Calculated properties

Task: estimate the PBE+D3(BJ) result for WSeS (tungsten sulfoselenide) (space group P-6m2) (-0.75% uniaxial strain along [11-20]).
Answer: lattice constant c 24.97 Å, density 8.816 g/cm³, mean distance to the nearest neighbour 2.459 Å, shortest distance from S to its first shell of neighbours 2.409 Å, longest distance from S to its first shell of neighbours 2.422 Å and mean transverse strain 0.123 %

Q: What does PBE give for Na2SeO (space group P31m)?
A: The hole mass (harmonic mean over directions) is 2.183 m_e.

Q: What does MACE-MPA-0 (machine-learned potential) give for CrZr3N4 (space group R-3m)?
A: The bulk modulus is 226 GPa.

Q: What does WC give for a two-dimensional crystal of CuO (cupric oxide) (on the lattice of SnO)?
A: The density of states within about 0.4 eV of the Fermi level is 0.468 states/eV per atom.

Task: estimate the r2SCAN result for GaBPAs (space group P3m1).
Answer: lattice constant a 3.583 Å, lattice constant c 6.075 Å, density 4.584 g/cm³, mean distance to the nearest neighbour 2.161 Å, shortest distance from P to its first shell of neighbours 2.154 Å and longest distance from P to its first shell of neighbours 2.337 Å

Q: What does rev-vdW-DF2 give for SnHgSe2 (space group P-6m2)?
A: The volume is 36.1 Å³ per atom.

Q: What does WC give for TaHf2C3 (space group Immm) (remark: doubtful: it includes the strain energy of another functional's geometry)?
A: The formation energy is -0.93 eV per atom.

Task: estimate the PBEsol result for cubic perovskite silver tantalate.
Answer: volume 12.4 Å³ per atom
In experiments on AgTaO3 (R3c), the volume is 12.10 Å³/atom (diffraction).

Q: What does MACE-MPA-0 (machine-learned potential) give for NaMg14V (space group P-6m2) (+1.6% biaxial strain in the (0001) plane)?
A: The energy relative to the unstrained cell is 2.569 meV/atom and the mean in-plane stress, positive in tension is 1.086 GPa.

Task: estimate the PBEsol result for PdAuSn8 (space group C222) (+1.6% uniaxial strain along [010]).
Answer: lattice constant a 6.440 Å, lattice constant b 11.77 Å, lattice constant c 6.408 Å, density 8.571 g/cm³, mean distance to the nearest neighbour 2.799 Å and shortest distance from Pd to its first shell of neighbours 2.790 Å

Q: What does PBE+U give for Na2Mn5Si4O14 (space group P1)?
A: The magnetic moment is 0.20 μB per atom.

Q: What does PBE give for RuSi (ruthenium monosilicide) (space group Fm-3m) (at 4.5 GPa)?
A: The computed band gap is 0.00 eV.
Measurements on RuSi (P213) at ambient pressure find a band gap of 0.26 eV (electrical transport).